DFT results

Formula & Case & Theory & V/N [Å³/atom] & expt. \\
\hline
zincblende HgTe & ε_[111] = -1%, uniaxial & HSEsol & 33.9 & unstrained HgTe (F-43m): volume = 33.85 Å³/atom (diffraction) \\